Computed values

When Li3PdSi [P63/mmc] is calculated with DFT-r2SCAN, the E_form is -0.43 eV/atom.
We ran r2SCAN+rVV10 on NaBeF3 [Cc] and found that its E_form is -3.32 eV/atom.
When Bi2GeTe4 [P-3m1] is calculated with r2SCAN+rVV10, the E_form is -0.18 eV/atom. Experimentally, Bi2GeTe4 (R-3m) has a formation enthalpy of -149.8 kJ/mol (powder, 298 K, EMF of concentration cells).
When CsCuMoS4 [I-4] is calculated with r2SCAN+rVV10, the E_form is -0.89 eV/atom.
We ran DFT-r2SCAN on Ca2Pt2Sb [C2/c] and found that its E_form is -1.07 eV/atom.
When HgSO4 [Pmn21] is calculated with r2SCAN+D4, the E_form is -1.18 eV/atom. Experimentally, it has a formation enthalpy of -704.17 kJ/mol (298 K).
When AlSn2TaO6 [R3m] is calculated with DFT-HSE06, the E_form is -2.15 eV/atom.
When Rb4Te [R-3m] is calculated with rev-vdW-DF2, the E_form is -0.54 eV/atom.
We ran DFT (LDA) on Y3Ag5 [P-62m] and found that its E_form is -0.30 eV/atom.
When Ti3AlN (titanium aluminum nitride) [P6_3/mmc] is calculated with DFT-PBE, the E_form is -0.88 eV/atom.
We ran r2SCAN+rVV10 on Ba2BiSb2 (barium bismuth antimonide) [C2/m] and found that its E_form is -1.03 eV/atom.
When Ba2Sb (barium antimonide) [I4/mmm] is calculated with r2SCAN+rVV10, the E_form is -1.10 eV/atom.
When MgPd4In2Si [P4/mmm] is calculated with DFT-r2SCAN, the E_form is -0.58 eV/atom.
When LiRhSeS [P3m1] is calculated with r2SCANh, the E_form is -0.98 eV/atom.
We ran DFT-PBEsol on Li2TbGa [Fm-3m] and found that its E_form is -0.28 eV/atom.
We ran r2SCAN+rVV10 on La4Sb3 (lanthanum antimonide) [I-43d] and found that its E_form is -1.34 eV/atom. Experimentally, it has a formation enthalpy of -832.1 kJ/mol (300 K, direct-reaction isoperibol calorimetry).